DFT results

Fe2PtNi (No. 47) by DFT-PBEsol -> average volume per atom 12.1 Å^3/atom
ScAl3N4 (P3m1), at 16 GPa by DFT-PBEsol -> average volume per atom 10.5 Å^3/atom
Al3SbAs2 (No. 156) by SevenNet-0 (machine-learned potential) -> average volume per atom 25.5 Å^3/atom
NbN (P63mc) by PET-OMat-S (machine-learned potential) -> average volume per atom 13.4 Å^3/atom; vs experimental value: NbN (Fm-3m): volume = 10.47 Å³/atom (diffraction)